Simulation summary

When a slab model of the (100) surface of NiPd (roughly 13 Å in thickness, a {111} face of the cubic parent, outermost palladium substituted with gold) is calculated with PBEsol, the density of states within about 0.2 eV of the Fermi level is 1.450 states/eV per atom, the spin polarisation near the Fermi level is -74.15 % and the largest spin moment on one atom is 0.792 μB. We ran PBE on AgTi$_2$ (001) (I4/mmm, #139) (6.0 Å slab) and found that its mean distance to the nearest neighbour is 2.883 Å, its distance between the film's outermost nuclei is 4.001 Å and its shortest distance between two atoms is 2.883 Å. We ran r2SCAN on a nitrogen atom occupying an oxygen lattice site (N$_{\mathrm{O}}$) (site 2 of 5) in O$_{12}$ReW$_3$ (P4/mmm, #123) (site fraction 1/24) and found that its density of states within about 0.4 eV of the Fermi level is 0.116 states/eV per atom. We ran SevenNet-0 (machine-learned potential) on a neutral vacant sulfur site (Va$_{\mathrm{S}}$) in Pb$_3$S$_2$Se (I4/mmm, #139) (vs. pure elements, 30 atoms/cell) and found that its formation energy is 1.4 eV. We ran PBE on the (11-20) surface of Au2AgPd (P-6m2) (4.3 Å film) and found that its mean distance to the nearest neighbour is 2.773 Å, its distance between the film's outermost nuclei is 2.871 Å and its shortest distance between two atoms is 2.614 Å. When Ge$_2$PdPt (100) (Pmn2$_1$, #31) (7.3 Å slab) is calculated with PBE, the work function is 4.6 eV. We ran PBEsol on GeNi$_2$Si (Pmc2$_1$, #26) and found that its density of states within about 0.2 eV of the Fermi level is 0.282 states/eV per atom. When Ge$_2$Si$_2$TiV (100) (C2, #5) (8.3 Å slab) is calculated with r2SCAN, the work function is 4.3 eV. We ran HSEsol on a manganese atom occupying a bismuth lattice site (Mn$_{\mathrm{Bi}}$) in a sheet of BiSbTe$_3$ (site fraction 1/4) (remark: doubtful) and found that its ionization energy is 5.1 eV. We ran LDA on GeSb$_2$SeTe$_3$ (R3m, #160) (remark: doubtful: the gap is so narrow that the bands may be inverted) and found that its hole mass (harmonic mean over directions) is 0.115 m_e. When the (100) surface of stishovite (SiO2) (P42/mnm) (6.4 Å film) is calculated with HSE06@PBE, the electron affinity is 3.6 eV. Experiment gives SiO2 (amorphous) an electron affinity of 0.9 eV (298 K). We ran SevenNet-l3i5 (machine-learned potential) on zincblende boron phosphide (F$\bar{4}$3m, #216) and found that its shear modulus (Hill average) is 54.54 GPa, its Young's modulus (Hill average) is 144.6 GPa, its elastic constant C11 is 189.6 GPa, its elastic constant C12 is 112.1 GPa, its elastic constant C44 is 68.56 GPa and its Poisson's ratio (Hill average) is 0.325. Measurements on BP (F-43m) find a shear modulus of 136 GPa, a Young's modulus of 324 GPa, a C11 of 315 GPa (293 K), a C12 of 83 GPa (single crystal, picosecond interferometry at room temperature), a C44 of 160 GPa (293 K) and a Poisson's ratio of 0.19. We ran PET-OMAD-S (machine-learned potential) on a neutral tellurium antisite on the tin site (Te$_{\mathrm{Sn}}$) (next to 3 S and 3 Te) in S$_3$Sn$_2$Te (P3m1, #156) (vs. pure elements, 24 atoms/cell) (remark: doubtful: it includes the strain energy of another functional's geometry) and found that its formation energy is 0.9 eV. When NbW2Mo3S6Se6 (P-62m) is calculated with MACE-MPA-0 (machine-learned potential) (remark: doubtful: it includes the strain energy of another functional's geometry), the formation energy is -0.8 eV per atom. We ran SevenNet-l3i5 (machine-learned potential) on CNbV (11$\bar{2}$0) (P3m1, #156) (6.0 Å slab) and found that its surface energy is 2.9 J/m². We ran PBE on an yttrium atom occupying a zirconium lattice site (Y$_{\mathrm{Zr}}$) (site 3 of 3) in Hf$_3$SnZr$_2$ (Pmm2, #25) (site fraction 1/8) (remark: doubtful: it includes the strain energy of another functional's geometry) and found that its substitution energy is 0.5 eV.